Computed values

Ti₂Mo₃S₁₀ [Cm, no. 8] by DFT (r2SCAN) → V/N 19.2 A^3/atom
monoclinic LaTaO4 [P21/c] by DFT (r2SCAN) → V/N 13.7 A^3/atom; vs measured: volume = 13.63 Å³/atom (diffraction)
NbWO₂Cl₄ [P1̄, no. 2] by r2SCAN+rVV10 → V/N 19.5 A^3/atom
GaSi₃P₄ [P4₃32, no. 212] by r2SCAN+rVV10 → V/N 21.1 A^3/atom